Computed values

With r²SCAN+rVV10, we obtain for rhombohedral GaAlSb2 in No. 160 a density of 4.90 g/cm³, an energy above competing phases of 3 meV/atom and a cohesive energy of 3.31 eV/atom.
With r²SCAN+U, we obtain for orthorhombic MgCo2Tc2O8 in No. 44 a density of 5.49 g/cm³ and an energy above competing phases of 122 meV/atom.
Calculations on rhombohedral MgAl10O16 in No. 160 with r2SCAN yield a density of 3.65 g/cm³, an energy above competing phases of 30 meV/atom and a cohesive energy of 6.34 eV/atom.
With r2SCAN, we obtain for monoclinic Cu2MoO5 in No. 12 a bulk modulus of 64 GPa.
With r²SCAN+U, we obtain for perovskite CaCrO3 a volume of 10 Å³ per atom.
With Boltzmann equation in r²SCAN, we obtain for Ba2In2O5 in Ima2 a share of the lattice thermal conductivity that is tunnelling between modes in r2SCAN at 300 K of 13.4 %, a ratio of the best direction's lattice thermal conductivity to the worst's at 300 K by the Boltzmann equation in r2SCAN of 1.12, a lattice thermal conductivity in its worst direction at 300 K by the Boltzmann equation in r2SCAN of 2.63 W/(m K), a mean width of the phonons, as a share of their frequency, in r2SCAN at 300 K of 3.3 % and a mean lattice thermal conductivity at 300 K by the Boltzmann equation in r2SCAN of 2.76 W/(m K).
With r2SCAN, we obtain for the (101) face of orthorhombic MnFeGa in No. 62 a surface energy of 1.7 J/m².
With r²SCAN+rVV10, we obtain for triclinic CdIn3AsTe4 in No. 1 a magnetic moment of 0.0 μB per atom.
With HSE06, we obtain for Mg2NCl in R-3m a lattice thermal conductivity in its best direction at 300 K by the Boltzmann equation in HSE06 of 11.21 W/(m K).
Calculations on monoclinic Mg2NbN3 in No. 14 with HSE06 yield a formation energy of -1.1 eV per atom.
Calculations on orthorhombic PrGaTe2 in No. 63 (temperature: 300) with Boltzmann equation in r²SCAN+rVV10 (remark: without scattering by electrons; metallic, and in good metals electrons carry most of the heat; the lattice part leaves out scattering by electrons, so may be too high) yield a mean lattice thermal conductivity in r2SCAN with dispersion forces at 300 K of 4.27 W/(m K), a lattice thermal conductivity in its worst direction at 300 K by the Boltzmann equation in r2SCAN of 2.24 W/(m K) and a ratio of the best direction's lattice thermal conductivity to the worst's at 300 K by the Boltzmann equation in r2SCAN of 2.73.
With Boltzmann equation in r²SCAN+U, we obtain for T′-Pr2CuO4 in No. 139 (remark: without scattering by spins) a ratio of the best direction's lattice thermal conductivity to the worst's at 300 K by the Boltzmann equation in r2SCAN+U of 2.04, a lattice thermal conductivity in its worst direction at 300 K by the Boltzmann equation in r2SCAN+U of 4.37 W/(m K), a mean lattice thermal conductivity at 300 K by the Boltzmann equation in r2SCAN+U of 7.40 W/(m K) and a mean lattice thermal conductivity in r2SCAN+U at 300 K in grains of 50 nm of 4.8 W/(m K).
With r²SCANh, we obtain for FeSi-type RuSi in P213 a calculated band gap of 0.7 eV. Measurements on RuSi (P213) find a band gap of 0.26 eV (electrical transport).
Calculations on AlGeO3 in P-31m with r²SCANh yield a calculated least direct gap of 5.04 eV, a calculated band gap with spin-orbit coupling of 5.05 eV, a density of 4.24 g/cm³ and an energy above competing phases of 22 meV/atom.
With PBEsol-1/2 on O 2p and Zn 3d, we obtain for spinel ZnGa2O4 in Fd-3m (shells: O 2p Zn 3d) an excess of the least direct gap over the band gap in PBEsol-1/2 on O 2p and Zn 3d of 0.12 eV.
Calculations on SrP in P-62m with BSE on r²SCAN yield a linear dichroism of the P K edge of 0.56 Mb and a depth of the P K edge's first peak under the conduction band by the Bethe-Salpeter equation of 0.6 eV.
With r²SCAN+U, we obtain for CuMnVO4 in Cmcm a calculated Kane energy of the transition across the least direct gap of 0.09 eV, a calculated height of the onset of absorption above the band gap of 0.14 eV, a birefringence at 589 nm of 0.952 and a refractive index at 589 nm of 3.24.
With r2SCAN, we obtain for monoclinic Al2Se3 in No. 9 a magnetic moment of 0.0 μB per atom.
Calculations on orthorhombic BaSr2Zn4 in No. 71 with r2SCAN yield a phonon-limited resistivity at 300 K along the best direction of 43.38 μΩ cm.
Calculations on AgZn2AlTe4 in I-42m with strained cells' stresses (r²SCAN+rVV10) yield a longitudinal modulus, as AMSET was given it of 79 GPa.
With PET-OMat, anharmonic (SCPH), on a structure that the potential relaxed and DFT didn't, we obtain for tetragonal Ti4TaAl3 in No. 123 (temperature: 300) a lowest static frequency in the superlattice at 300 K by SCPH in a learned potential of 56 cm⁻¹, a static frequency of the softest mode that doubles the cell at 300 K by SCPH in a learned potential of 71 cm⁻¹, an anharmonicity σ, with zero-point motion, at 300 K by SCPH in a learned potential of 0.18, a vibrational free energy at 300 K by SCPH in a learned potential of -1.1 meV per atom, a temperature from which it is stable by SCPH in a learned potential of 0.0 K and an anharmonicity σ, without zero-point motion, at 300 K by SCPH in a learned potential of 0.18.
Calculations on Zr2B3 in Cmcm with r2SCAN yield a density of 6.17 g/cm³, an energy above competing phases of 28 meV/atom, a cohesive energy of 6.92 eV/atom and a states at Fermi level of 0.34 per eV per atom.
Calculations on orthorhombic Al4SiC4 in No. 62 with r²SCAN+rVV10 yield a density of 3.05 g/cm³, an energy above competing phases of 33 meV/atom and a cohesive energy of 5.84 eV/atom. In the lab, Al4SiC4 (hexagonal, P63mc) shows a density of 3.03 g/cm³.
Calculations on tetragonal BaInGeF in No. 129 with HSE06 yield a formation energy of -1.7 eV per atom.